{"compound": "BiAlSb2Te6", "space_group": "R3m", "method": "DFT (LDA)", "formation energy [eV per atom]": -0.19}
{"compound": "YLuSi2O7", "space_group": "C2/m", "method": "DFT-PBEsol", "formation energy [eV per atom]": -3.32}
{"compound": "ZrTi3Si4", "space_group": "Pm", "method": "DFT (LDA)", "remark": "doubtful: it includes the strain energy of another functional's geometry", "formation energy [eV per atom]": -0.89}
{"compound": "Ga2AlP3", "space_group": "Cm", "system": "Cm order with 39% unlike pairs", "method": "PET-OMAD-S (machine-learned potential)", "formation energy [eV per atom]": -0.46}
{"compound": "IrOS", "space_group": "Cmmm", "method": "MS2", "remark": "doubtful: it includes the strain energy of another functional's geometry", "formation energy [eV per atom]": -0.37}
{"compound": "MoPdSi", "space_group": "F-43m", "method": "DFT-PBEsol", "formation energy [eV per atom]": 0.27}
{"compound": "Cu2FeSnS4", "space_group": "I-42m", "measured": "formation enthalpy -417.3 kJ/mol, or -0.5406 eV/atom (298.15 K, calorimetry of reaction from binary sulfides)", "method": "DFT-PBE", "formation energy [eV per atom]": -0.34}
{"compound": "yttrium indium gallium nitride Y3In2GaN6", "space_group": "P4mm", "method": "PET-OMAD-S (machine-learned potential)", "formation energy [eV per atom]": -0.86}